| crystal | symmetry | theory | remark | net moment [μB per atom] | observed |
|---|---|---|---|---|---|
| Cd(OH)Cl·4H₂O | P1, #1 | r2SCAN+rVV10 | - | 0.0 | - |
| AlRuO4 | I41md | r²SCAN | - | 0.0 | - |
| iron cobalt silicide Fe₂CoSi | P4̄3m, #215 | r²SCAN | - | 1.4 | Fe2CoSi (F-43m): saturation moment per atom = 1.3 μB (polycrystal, 1.8 K, SQUID magnetometry) |
| calcium lead iridium oxide Ca₂PbIrO₆ | Pc, #7 | r²SCAN | - | 0.0 | - |
| hafnium zirconium nitride Hf₄Zr₂N | C2/m, #12 | r²SCAN | - | 0.0 | - |
| 321 phase Nb₃CAs₂ | - | GGA-PBE | - | 0.0 | - |
| LaBiO₂Te | Pnma, #62 | r²SCAN | - | 0.0 | - |
| Ag3SO4 | Fm-3m | r2SCAN+D4 | - | 0.0 | - |
| calcium copper fluoride CaCuF₄ | I4/mcm, #140 | r2SCAN+rVV10 | - | 0.0 | - |
| cesium lithium gold telluride CsLiAu₂Te₂ | Cccm, #66 | r2SCAN+rVV10 | - | 0.0 | - |
| RbSc2HTe2 | P4/mmm | r2SCAN+rVV10 | the magnetic order is undecided | 0.3 | - |
| Ba2LaSbO6 | R-3 | r²SCAN | - | 0.0 | - |
| Gd(OH)₃ | Cmcm, #63 | r2SCAN+rVV10 | - | 0.0 | Gd(OH)3 (P63/m): saturation moment per atom = 0.9986 μB (powder, in a saturating field, 2 K, SQUID magnetisation) |
| LiAlO2 | P63mc | HSE | - | 0.0 | - |
| molybdenum ruthenium boride MoRuB | P6̄2m, #189 | r²SCAN | - | 0.1 | - |
| lutetium molybdenum carbide Lu₂Mo₂C₃ | C2/m, #12 | r²SCAN | - | 0.0 | - |
| NaLaSi₂O₆ | C2/c, #15 | r²SCAN | - | 0.0 | - |
| CoBe4Si | F-43m | r²SCAN | - | 0.0 | - |
| KAuCO₃ | Pmma, #51 | HSE06+D3 | - | 0.0 | - |
| intermetallic SrCuBi | P6₃/mmc, #194 | GGA-PBE | - | 0.0 | - |
| Cs2Li2ZrSe4 | C222 | r2SCAN+rVV10 | - | 0.0 | - |
| Li₇Fe₆O₁₂F | R3̄, #148 | r2SCAN+U | - | 0.0 | - |
| Y₂SiS | R3̄m, #166 | r2SCAN+rVV10 | - | 0.0 | - |
| Li₂TeO₄ | Imma, #74 | GGA-PBE | - | 0.0 | - |
| thulium gallium oxide TmGaO₃ | P6₃/mmc, #194 | r²SCAN | 4f moments left out | 0.0 | - |
| ScTiO3 | Cc | r2SCAN+U | - | 0.0 | - |
| intermetallic Mg₂Ag₃ | P4₂/m, #84 | r²SCAN | - | 0.0 | - |
| MnGe₄Te₅ | Pmn2₁, #31 | r²SCAN | - | 0.0 | - |
| cobalt manganese sulfide CoMnS₂ | I4̄2d, #122 | r2SCAN+rVV10 | - | 0.5 | - |
| intermetallic Mn₂NiSn₆ | I4/m, #87 | r²SCAN | - | 0.0 | - |
| Li3NiCoO5 | P-1 | r2SCAN+U | - | 0.0 | - |
| sodium lithium vanadium oxide NaLiV₂O₄ | C2/m, #12 | r2SCAN+U | - | 0.0 | - |